O'3-NaNiO$_{2}$ [C2/m, No. 12] / PBE+U / elastic tensor component C$_{33}$: 177 GPa / elastic tensor component C$_{44}$: 56.9 GPa / elastic tensor component C$_{66}$: 73.4 GPa
Mg-Cd compound Mg$_{3}$Cd [P6$_{3}$/mmc, No. 194] / B3LYP / Debye temperature θ$_{D}$: 281 K; vs measured: Debye temperature 290 K (calorimetric, low-temperature limit)
ytterbium silver germanide YbAgGe [P-62m, No. 189] / vdW-DF2 / average volume per atom: 23.6 A^3/atom; vs measured: volume 19.81 Å³/atom (diffraction)
barium holmium zinc oxide BaHo$_{2}$ZnO$_{5}$ [Pnma, No. 62] / HSEsol (remark: of the electrons alone, at long wavelengths) / index of refraction: 2.00 / birefringence: 0.0148
DyFeO$_{3}$ orthoferrite / HSE06 hybrid DFT / electronic part of the relative permittivity (ε$_{el}$): 4.98
Sc-Sn compound Sc$_{5}$Sn$_{3}$ [P6$_{3}$/mcm, No. 193] / B3LYP / average volume per atom: 23.9 A^3/atom; vs measured: volume 22.85 Å³/atom (diffraction)
cubic SrTiO$_{3}$ / vdW-DF2 / theoretical bandgap energy: 1.78 eV; vs measured: band gap 3.2 eV (bulk)
yttrium cobalt boride YCo$_{3}$B$_{2}$ [P6/mmm, No. 191] / revPBE+D3 / net magnetic moment μ: 0.00 μ_B/atom
MgO [Fm-3m] / HSE06+D3 / polycrystalline shear modulus G: 147 GPa / Young's modulus of a randomly oriented polycrystal: 348 GPa / ν$_{iso}$: 0.179 / elastic tensor component C$_{11}$: 352 GPa / elastic tensor component C$_{12}$: 94.9 GPa / elastic tensor component C$_{13}$: 94.9 GPa; vs measured: shear modulus 128 GPa (cubic, polycrystal, 293 K), Young's modulus 300 GPa (rock-salt), Poisson's ratio 0.18 (cubic), C11 297.8 GPa (293 K), C12 92 GPa (single crystal)
C40 TaSi2 [P6422] / vdW-DF2 / a-axis lattice constant: 4.921 Å / length of lattice vector c: 6.672 Å; vs measured: a = 4.78, c = 6.564 Å (hexagonal)
Ag$_{2}$Nb(S$_{2}$)(P$_{2}$S$_{6}$) [Pnma, No. 62] / DFT-LDA (remark: it relaxed far from the starting structure) / enthalpy of formation: -0.43 eV per atom
D023 ZrAl$_{3}$ / MS2 / average volume per atom: 17.2 A^3/atom; vs measured: volume 17.34 Å³/atom (diffraction)
Gd-Rh compound GdRh$_{2}$ [Fd-3m, No. 227] / B3LYP / net magnetic moment μ: 2.33 μ_B/atom; vs measured: saturation moment per atom 2.27 μB (cubic Laves)
lacunar spinel GaV$_{4}$S$_{8}$ [F-43m, No. 216] / DFT (PBE) / a-axis lattice constant: 9.698 Å; vs measured: a = 9.665 Å (295 K, synchrotron powder X-ray diffraction)
K$_{3}$Cr$_{2}$P$_{3}$S$_{12}$ [P2$_{1}$/c, No. 14] / r²SCAN0 (remark: it relaxed far from the starting structure) / theoretical bandgap energy: 4.04 eV
SrFe2As2 [I4/mmm] / BEEF-vdW (remark: without LO-TO splitting) / highest Γ-point phonon frequency: 260 1/cm; vs measured: highest zone-centre phonon 264 cm⁻¹ (tetragonal ThCr2Si2 type, 300 K, polarized Raman scattering)
B3KO9Zn4 [P2/c] / PBE+D3 / enthalpy of formation: -1.95 eV per atom
uraninite (UO$_{2}$) / r²SCAN+rVV10 / polycrystalline shear modulus G: 89.4 GPa / Young's modulus of a randomly oriented polycrystal: 234 GPa / ν$_{iso}$: 0.309 / elastic tensor component C$_{11}$: 376 GPa / elastic tensor component C$_{12}$: 118 GPa / elastic tensor component C$_{13}$: 118 GPa; vs measured: shear modulus 87 GPa (cubic, polycrystal, 293 K), Young's modulus 193 GPa (ceramic, typical value), Poisson's ratio 0.302 (cubic), C11 389 GPa (uraninite, 298 K), C12 116 GPa (fluorite, single crystal, 298 K)
barium bismuth indium selenide Ba$_{2}$BiInSe$_{5}$ [Cmc2$_{1}$, No. 36] / r²SCAN+D3 / average volume per atom: 30.4 A^3/atom; vs measured: volume 30.29 Å³/atom (293 K, diffraction)
FeB-type ThSi / HSE06, corrected for spin-orbit coupling / enthalpy of formation: -0.83 eV per atom; vs measured: formation enthalpy -126 kJ/mol (298 K)
2H-MoSe$_{2}$ / DFT (PBEsol) / average volume per atom: 20.2 A^3/atom
α-MnMoO$_{4}$ / RPBE / a-axis lattice constant: 10.715 Å / unit-cell edge length b: 9.776 Å / length of lattice vector c: 7.238 Å / angle β between lattice vectors a and c: 105.47 degrees; vs measured: a = 10.469, b = 9.516, c = 7.143 Å (single crystal, single-crystal X-ray diffraction, on the paper's own axes)
calcium fluoride CaF$_{2}$ [Fm-3m, No. 225] / OFR2 / frequency of the q = 0 transverse optical mode: 258 1/cm; vs measured: zone-centre TO phonon 266 cm⁻¹ (infrared absorption maximum)
trigonal SbI$_{3}$ / SCAN / a-axis lattice constant: 7.520 Å / length of lattice vector c: 21.250 Å; vs measured: a = 7.485, c = 20.93 Å (trigonal (red), AsI3 type, 298 K, X-ray powder diffraction)
rock-salt SrS / r²SCAN+D4 / enthalpy of formation: -2.48 eV per atom; vs measured: formation enthalpy -472.4 kJ/mol (298 K)
α-Mg$_{3}$Bi$_{2}$ [P-3m1, No. 164] / r²SCAN0 / elastic tensor component C$_{33}$: 82.5 GPa / elastic tensor component C$_{44}$: 14.6 GPa / elastic tensor component C$_{66}$: 18.7 GPa
alpha-Fe$_{2}$SiO$_{4}$ / vdW-DF2 / net magnetic moment μ: 0.00 μ_B/atom
B27-TiB / r2SCAN meta-GGA / a-axis lattice constant: 6.113 Å / unit-cell edge length b: 3.052 Å / length of lattice vector c: 4.567 Å; vs measured: a = 6.12, b = 3.06, c = 4.56 Å (diffraction, on the paper's own axes)
LaOs2 [P63/mmc] / BLYP / net magnetic moment μ: 0.00 μ_B/atom
GdNi [Cmcm] / rev-vdW-DF2 (remark: in its own antiferromagnetic order) / net magnetic moment μ: 0.00 μ_B/atom; vs measured: saturation moment per atom 3.7 μB (bulk magnetization)
zinc-blende AlN / RPBE / a-axis lattice constant: 4.430 Å; vs measured: a = 4.38 Å (zincblende, metastable polytype)
B2 ZrRu [Pm-3m, No. 221] / r²SCAN+D3 / enthalpy of formation: -0.73 eV per atom; vs measured: formation enthalpy -150 kJ/mol, or -0.79 eV/atom (calorimetry)